Computed values

Q: What does DFT (PBEsol) give for niobium arsenide (NbAs) [I4_1md, #109] (-2% isotropic strain within the (001) plane) (remark: without LO-TO splitting)?
A: The highest zone-center phonon frequency is 285 cm-1.
In the lab, NbAs (I41md) shows a highest zone-centre phonon of 268 cm⁻¹ (at room temperature, by Raman spectroscopy, on a single crystal).

Task: estimate the SevenNet-0 (machine-learned potential) result for CdZn2Sc2O6 [R3m, #160] (remark: without LO-TO splitting).
Answer: highest zone-center phonon frequency 609 cm-1

Task: estimate the MACE-MPA-0 (machine-learned potential) result for Ti2ZrMoSi4 [C2/m] (remark: without LO-TO splitting).
Answer: highest zone-center phonon frequency 391 cm-1

Q: What does DFT (PBEsol) give for YIn3N4 [R-3m, #166] (same cell size and shape as YSc3N4) (remark: without LO-TO splitting)?
A: The highest zone-center phonon frequency is 634 cm-1.

Q: What does DFT (PBEsol) give for beta-silicon nitride [P6_3/m, #176] ((10-10)-plane biaxial strain: -2.4%, cell clamped out of plane) (remark: without LO-TO splitting)?
A: The highest zone-center phonon frequency is 1101 cm-1.
Experiment gives unstrained Si3N4 (beta, P63/m) a highest zone-centre phonon of 1045 cm⁻¹ (ceramic, 300 K, micro-Raman).

Task: estimate the DFT (PBEsol) result for hydrophilite (calcium chloride) (remark: without LO-TO splitting).
Answer: highest zone-center phonon frequency 246 cm-1

Q: What does SevenNet-l3i5 (machine-learned potential) give for Y6AlN7 [C2/m] (remark: without LO-TO splitting)?
A: The highest zone-center phonon frequency is 559 cm-1.

Q: What does PET-OMAD-S (machine-learned potential) give for InAl2BSb4 [P3m1] (remark: without LO-TO splitting)?
A: The highest zone-center phonon frequency is 514 cm-1.